Simulation summary

PBEsol gives GaAlPAs (R3m, No. 160) a computed band gap of 1.16 eV. M11 gives Cs₂AgBiBr₆ double perovskite ((001) plane strained biaxially by +0.5%) a computed band gap of 6.78 eV. As measured, unstrained Cs2AgBiBr6 (cubic double perovskite, Fm-3m) has a band gap of 2.22 eV (powder, UV-Vis absorption). DD-RSH-CAM predicts that GaBAl4N6 (Cm) has a computed band gap of 5.20 eV. WC gives Si (Ia-3) (at 1.5 GPa) a computed band gap of 0.00 eV. In the lab, Si (Ia-3) at ambient pressure shows a band gap of 0.03 eV (far-infrared transmission). HSE06 gives AuAgSn (Imm2) (remark: doubtful: it relaxed to a cell whose proportions differ from the given one's by over 8%) a computed band gap of 0.00 eV. evGW@r²SCAN gives Cu₂GaAlS₄ (I-42m, No. 121) a computed band gap of 2.19 eV. HSE06 predicts that La₃CoAl₃Si₂ (P-62m, No. 189) has a computed band gap of 0.00 eV. LDA predicts that YRh₂Zn₃ (P6/mmm, No. 191) has a computed band gap of 0.00 eV.